DFT results

| Compound | Space group | observed | Method | Bulk modulus K [GPa] |
|---|---|---|---|---|
| CO | Pnma, #62 | CO (P63/mmc): bulk modulus = 1.338 GPa (single crystal, 67.6 K, adiabatic) | r²SCAN+rVV10 | 4 |
| W5MnB18 | P3m1, #156 | - | r2SCAN | 277 |
| Ba2CdB6O12 | R-3, #148 | - | r2SCAN | 63 |
| CuZn2AlS4 | I-4, #82 | - | r2SCAN | 83 |
| Cu3AuIn | Pnma, #62 | - | r2SCAN | 124 |
| K3GdBr6 | C2, #5 | - | r²SCAN+rVV10 | 9 |
| Nb5S2 | I4/mmm, #139 | - | r2SCAN | 83 |
| kesterite Ag2ZnSiS4 | - | - | r2SCAN | 68 |
| Mo5Cr4 | I4/mmm, #139 | - | LDA | 287 |
| BaCu2In5 | Immm, #71 | - | r2SCAN | 55 |
| Pr2WN4 | Fddd, #70 | - | r2SCAN | 126 |
| PbAu3O6 | R-3 | - | r2SCAN | 58 |